Simulation summary

Crystal & Symmetry & Case & Method & Remark & Top optical phonon [cm⁻¹] & expt. \\
\hline
Sn4F4I3Br & Cm & - & rVV10 & without LO-TO splitting & 285 & - \\
GaAg3La2 & Cm & - & PET-OMat-S (machine-learned potential) & without LO-TO splitting & 163 & - \\
Mg2Ca4Sb3As & Cm & in the Sr4Mg2Sb3As lattice & PBEsol & without LO-TO splitting & 240 & - \\
Mn3Co & Pm-3m & - & PBEsol & doubtful; without LO-TO splitting & 229 & - \\
Al3BP4 & Amm2 & - & r2SCAN & without LO-TO splitting & 592 & - \\
In2AlCo4Ge & Pmmm & biaxially strained by +4.5% in the (001) plane & CHGNet 0.3.0 (machine-learned potential) & without LO-TO splitting & 256 & - \\
hexagonal LiO & P63/mmc & +2% biaxial strain in the (11-20) plane & r2SCAN & without LO-TO splitting & 824 & unstrained LiO (P63/mmc): highest zone-centre phonon = 790 cm⁻¹ (powder, Raman) \\
Y2SH4 & R-3m & - & r2SCAN & without LO-TO splitting & 1262 & - \\
InGaSbAs & P4/nmm & - & r2SCAN & without LO-TO splitting & 172 & - \\
BaSr2O3 & Immm & - & LDA & without LO-TO splitting & 357 & - \\
SnSe2O6 & P21/c & -2.4% biaxial strain in the (100) plane & PBEsol & without LO-TO splitting & 854 & - \\
Al3Ga2N5 & I4/mmm & +1.2% shear deformation between [110] and [001] & r2SCAN & without LO-TO splitting & 801 & - \\
Rh2FeTi3 & P4/mmm & in the Zr3FeRh2 lattice & PET-OMat-S (machine-learned potential) & without LO-TO splitting & 195 & - \\
PbSn2GeSe8 & P2/m & +1.5% shear deformation between [100] and [010] & rVV10 & without LO-TO splitting & 182 & - \\
In3Zn3Pt2PdZr3 & Imm2 & at a pressure of 20 GPa & PET-OMAD-S (machine-learned potential) & without LO-TO splitting & 255 & - \\
PdTi5 & Cmmm & - & MACE-MPA-0 (machine-learned potential) & without LO-TO splitting & 212 & - \\
BiNbO4 & Cmc21 & -1% biaxial strain in the (001) plane & r2SCAN & without LO-TO splitting & 878 & unstrained BiNbO4 (Pnna): highest zone-centre phonon = 894 cm⁻¹ (powder, Raman scattering at room temperature) \\
Ba4SbTe2I & I4/mmm & - & vdW-DF-cx & without LO-TO splitting & 128 & - \\
cubic BAs & F-43m & - & PBEsol & without LO-TO splitting & 691 & highest zone-centre phonon = 698 cm⁻¹ (zinc blende, single crystal, 294 K, Raman spectroscopy) \\
Al3In2PAs4 & I-4m2 & - & r²SCAN+D3(BJ) & without LO-TO splitting & 417 & - \\
GaTiSi & Cmcm & - & PET-OMat-S (machine-learned potential) & without LO-TO splitting & 389 & - \\
Cd2Si3GeO10 & P-1 & - & r2SCAN & without LO-TO splitting & 1006 & - \\
Ca4Ir2Pt2C3N & Fmmm & on the lattice of Sr4Ir2Pt2C3N & PBEsol & without LO-TO splitting & 960 & - \\
IrTiGeSi & P4mm & - & HSE06 & without LO-TO splitting & 384 & - \\